DFT results

formula	space group	system	theory	remark	result	measured
FePtNi14	Amm2	-2.25% biaxial strain in the (100) plane, other dimensions held	HISS	-	theoretical band gap 0.0 eV	-
NiFe3	Cmmm	-	r2SCAN	-	volume 11 Å³ per atom	-
K2Te5	C2/m	-	r2SCAN	-	bulk modulus 17 GPa	-
W4C3	R-3m	-	MACE-MPA-0 (machine-learned potential)	-	lowest optical phonon at the zone centre (negative if imaginary) 41.54 cm⁻¹	-
ScWO4	Cmmm	-	PBEsol	without LO-TO splitting	top optical phonon 817 cm⁻¹	-
InSeCl7	P1	-	r2SCAN+D3(BJ)	-	energy of formation -0.9 eV per atom	-
Al3CoRh2	Cmmm	-	SevenNet-0 (machine-learned potential)	-	bulk modulus 173 GPa	-
CdBaCs2As2	C2	-	PBEsol	-	volume 37 Å³ per atom	-
AlCr	Fd-3m	+3% equibiaxial strain in (110)	HISS	-	theoretical smallest direct gap 1.882 eV; largest spin moment on one atom 3.374 μB	-
NiGe	C2/m	+1.5% (001) biaxial strain, out-of-plane dimension fixed	LDA	-	density of states within about 0.2 eV of the Fermi level 0.434 states/eV per atom	-
Sn2GeSeTe2	P3m1	-3% (0001) biaxial strain, out-of-plane dimension fixed	PET-MAD-S 1.6 (machine-learned potential)	-	energy relative to the unstrained cell 14.63 meV/atom; mean in-plane stress, positive in tension -2.773 GPa	-
UAs2	Pnma	+1.2% equibiaxial strain in (100)	SevenNet-0 (machine-learned potential)	-	volume 22 Å³ per atom	unstrained UAs2 (P4/nmm): volume 21.15 Å³/atom (diffraction)
AuInSc2Se4	P2/m	-	SG4	-	volume 22 Å³ per atom	-
Zn3MgS2Te2	R3m	fixed CdZn3S2Te2 cell	HSE06	-	theoretical smallest direct gap 1.390 eV	-
PtFe2Ti3	P4/mmm	-	EAM (force field)	doubtful: it relaxed to a cell whose proportions differ from the given one's by over 8%	lowest optical phonon at the zone centre (negative if imaginary) 96.32 cm⁻¹	-
Ni5HfAs	P4/mmm	fixed TiNi5As cell	HSE06	-	theoretical band gap 0.0 eV	-
AgRbC2N2	R-3m	-	HSE06	-	theoretical smallest direct gap 5.058 eV; median energy of the optical transitions 10.29 eV	-
Cu2HgSiSe4	I-42m	-	r2SCAN0	-	volume 22 Å³ per atom	-
ZnCdGeSe4	I-4	-1.5% equibiaxial strain in (001)	TPSS	-	mean electron mass 0.14 electron masses	-
CS14	R-3m	at 1.5 GPa	HSE06+D3	-	theoretical band gap 3.5 eV	-
Rh2Pt5	C2/m	+2% uniaxial strain along [100], other dimensions held	PBEsol	-	density of states within about 0.2 eV of the Fermi level 1.863 states/eV per atom; energy relative to the unstrained cell 6.976 meV/atom; uniaxial stress, positive in tension 7.451 GPa	-
Ir3Fe	Pm-3m	+1.5% equibiaxial strain in (111)	BEEF-vdW	-	density of states within about 0.4 eV of the Fermi level 1.098 states/eV per atom; largest spin moment on one atom 2.596 μB	-
ZnTe	P6_3mc	+1% equibiaxial strain in (0001)	PBEsol+D3(BJ)	-	theoretical smallest direct gap 1.116 eV	unstrained ZnTe (F-43m): band gap 2.2 eV (approximate)
Zn5HgS5Se	P3m1	-0.8% [0001] uniaxial strain	PET-MAD-S 1.6 (machine-learned potential)	-	volume 21 Å³ per atom	-
SrO4	P2/m	fixed CaO4 cell	r2SCAN+D3(BJ)	-	mean distance to the nearest neighbour 1.579 Å; mean distance from the Sr site to its 10 nearest neighbours 2.445 Å	-
NiCs2F4	I4/mmm	-	HSE06	-	volume 19 Å³ per atom	-
Al2PtRh	P4/mmm	-	vdW-DF2	-	density of states within about 0.2 eV of the Fermi level 0.344 states/eV per atom; mean Fermi velocity 6.811 10⁵ m/s; shear modulus (Hill average) 58.17 GPa; Young's modulus (Hill average) 155.5 GPa; elastic constant C11 226.3 GPa; elastic constant C12 120.4 GPa	-
GaAu2Ge2	Cmc2_1	fixed Au2GaSn2 cell	PBEsol	-	elastic Debye temperature 170.7 K	-
GaBN2	P3m1	-2% equibiaxial strain in (0001)	PBEsol	-	hole mass (harmonic mean over directions) 0.730 m_e; energy relative to the unstrained cell 12.14 meV/atom; mean in-plane stress, positive in tension -11.52 GPa	-
GaFeMnV	P-43m	-	LDA	doubtful: it includes the strain energy of another functional's geometry	energy of formation -0.1 eV per atom	-
AlCu3Mn2	P4mm	-	mBEEF	-	density of states within about 0.2 eV of the Fermi level 0.427 states/eV per atom; spin polarisation near the Fermi level -23.55 %; largest spin moment on one atom 3.866 μB	AlCu3Mn2 (cubic, Fd-3m): ordered moment 4.5 μB (for Mn, 4.2 K)
Hg4S2SeTe	P-4m2	-	PET-OMAD-S (machine-learned potential)	-	energy of formation -0.2 eV per atom	-